{"compound": "EuPtSn2Si", "space_group": "I4mm, #107", "method": "PBEsol+U+SOC", "density of states within about 0.2 eV of the Fermi level [states/eV per atom]": 0.268, "largest spin moment on one atom [μB]": 6.700, "largest orbital moment on one atom, in size [μB]": 0.029}
{"compound": "VIr", "space_group": "Pm-3m, #221", "method": "MS1", "formation energy [eV/atom]": -0.35}
{"compound": "Nb2W5", "space_group": "R-3m, #166", "method": "r²SCAN", "remark": "without LO-TO splitting", "highest zone-center phonon [cm-1]": 245}
{"compound": "L12 NbRu3", "system": "uniaxial strain ∥ [001]: +1%", "method": "HSE", "lowest optical phonon at the zone centre (negative if imaginary) [cm⁻¹]": 129.3}
{"compound": "SbNTe", "space_group": "P2_1/c, #14", "system": "(001) plane strained biaxially by +1%", "method": "HSE06+D3(BJ)", "remark": "without LO-TO splitting", "highest zone-center phonon [cm-1]": 2462}
{"compound": "half-Heusler yttrium platinum antimonide", "method": "DFT-LDA", "calculated band gap [eV]": 0.43, "experimental value": "band gap 0.16 eV (high-temperature resistivity)"}
{"compound": "Cd2SSe", "space_group": "R3m, #160", "system": "(0001) plane strained biaxially by +1.5%", "method": "PBEsol+D3(BJ)", "calculated band gap [eV]": 0.71}
{"compound": "AuAlS2", "space_group": "Pccm", "method": "MACE-MPA-0+D3(BJ) (machine-learned potential)", "volume [Å³/atom]": 21.1}
{"compound": "Sr2CdSe3", "space_group": "Immm, #71", "method": "r2SCAN+D3(BJ)", "remark": "without LO-TO splitting", "highest zone-center phonon [cm-1]": 172}
{"compound": "SrTiGe", "space_group": "P4/nmm, #129", "method": "GGA-PBEsol", "lowest optical phonon at the zone centre (negative if imaginary) [cm⁻¹]": 82.96}
{"compound": "BaZnGa3", "space_group": "I4mm, #107", "method": "PET-OMat-S (machine-learned potential)", "volume [Å³/atom]": 23.1}
{"compound": "La4ZrPb3O4", "space_group": "I4mm, #107", "method": "MACE-MPA-0 (machine-learned potential)", "volume [Å³/atom]": 23.8}
{"compound": "Zn3MoN4", "space_group": "Pmn2_1, #31", "system": "(001) plane strained biaxially by -2%", "method": "r²SCAN", "static dielectric constant": 13.3}
{"compound": "La3SbBi2", "space_group": "P-3m1, #164", "method": "HSE", "bulk modulus [GPa]": 53}
{"compound": "Sc4AlN5", "space_group": "I4/m, #87", "method": "PET-OMAD-S (machine-learned potential)", "volume [Å³/atom]": 10.6}
{"compound": "HfZr2", "space_group": "P6/mmm", "system": "-1% biaxial strain in the (0001) plane", "method": "HSE", "lowest optical phonon at the zone centre (negative if imaginary) [cm⁻¹]": 113.2}
{"compound": "SiGe", "space_group": "Amm2", "system": "+4.5% shear strain between [100] and [001]", "method": "revTPSS", "remark": "doubtful: the gap is so narrow that the bands may be crossed or inverted", "calculated smallest direct gap [eV]": 0.339}
{"compound": "Ca4ZnO5", "space_group": "I4", "method": "HISS", "remark": "without LO-TO splitting", "highest zone-center phonon [cm-1]": 473}
{"compound": "HgGeSb2", "space_group": "R-3m, #166", "method": "GGA-PBEsol", "elastic constant C13 [GPa]": 57.01, "elastic constant C33 [GPa]": 80.35, "elastic constant C44 [GPa]": 41.81, "Poisson's ratio (Hill average)": 0.339, "longitudinal speed of sound in a polycrystal [km/s]": 3.340, "transverse speed of sound in a polycrystal [km/s]": 1.647}
{"compound": "Ca2SeH2", "space_group": "I4/mmm, #139", "method": "BEEF-vdW", "remark": "without LO-TO splitting", "highest zone-center phonon [cm-1]": 1005}
{"compound": "Ti4AuInC2", "space_group": "P-6m2, #187", "method": "HSE", "volume [Å³/atom]": 14.3}
{"compound": "In2PbI6", "space_group": "R3, #146", "method": "r2SCAN+rVV10", "hole mass (harmonic mean over directions) [m_e]": 2.704}
{"compound": "AlGa3Se6", "space_group": "P1, #1", "system": "fixed AlGa3S6 cell", "method": "B3LYP", "remark": "without LO-TO splitting", "highest zone-center phonon [cm-1]": 419}
{"compound": "MgY2Cu", "space_group": "P4mm, #99", "system": "fixed MgY2Ag cell", "method": "r²SCAN", "remark": "doubtful: two programs disagree under PBEsol", "density of states within about 0.2 eV of the Fermi level [states/eV per atom]": 0.467, "largest spin moment on one atom [μB]": 0.487, "Drude plasma energy (mean over directions) [eV]": 3.326, "Drude plasma energy (along c) [eV]": 2.346, "resistivity times mean free path, ρλ (mean over directions) [10⁻¹⁶ Ω m²]": 24.18, "resistivity times mean free path, ρλ (in the basal plane) [10⁻¹⁶ Ω m²]": 19.54}
{"compound": "Sr5CaAg4Zn2", "space_group": "C2/m, #12", "method": "PET-OMat-S (machine-learned potential)", "lowest optical phonon at the zone centre (negative if imaginary) [cm⁻¹]": 32.14}
{"compound": "Hf3ZrN4", "space_group": "Cmmm, #65", "method": "MACE-MPA-0 (machine-learned potential)", "shear modulus (Hill average) [GPa]": 129.3, "Young's modulus (Hill average) [GPa]": 334.8, "Poisson's ratio (Hill average)": 0.295, "longitudinal speed of sound in a polycrystal [km/s]": 6.083, "transverse speed of sound in a polycrystal [km/s]": 3.280, "elastic Debye temperature [K]": 478.9}
{"compound": "Sc2InN3", "space_group": "Immm, #71", "system": "(010) plane strained biaxially by -1.6%", "method": "r²SCAN", "lowest optical phonon at the zone centre (negative if imaginary) [cm⁻¹]": 154.9, "mean lattice thermal conductivity at 300 K [W/(m K)]": 18.34, "mean lattice thermal conductivity at 300 K with a single isotope of each element [W/(m K)]": 18.36}
{"compound": "SnPbSi", "space_group": "P-3m1, #164", "method": "HSEsol+SOC", "calculated band gap [eV]": 0.00}
{"compound": "InScGaAl2N5", "space_group": "Cm, #8", "method": "DFT-LDA", "remark": "doubtful: it includes the strain energy of another functional's geometry", "formation energy [eV/atom]": -1.25}
{"compound": "KCdBiCl6", "space_group": "P312", "method": "r²SCAN", "lowest optical phonon at the zone centre (negative if imaginary) [cm⁻¹]": 35.22, "mean electronic relative permittivity": 2.995, "long-wavelength refractive index (mean over directions)": 1.730, "birefringence (extraordinary less ordinary index)": -0.146}
{"compound": "TaTi2Mo3", "space_group": "P4/mmm, #123", "method": "LDA+SOC", "density of states within about 0.2 eV of the Fermi level [states/eV per atom]": 1.503}
{"compound": "La2LiZnSi2", "space_group": "P-6m2, #187", "system": "fixed La2CuZnSi2 cell", "method": "WC", "density of states within about 0.2 eV of the Fermi level [states/eV per atom]": 0.761}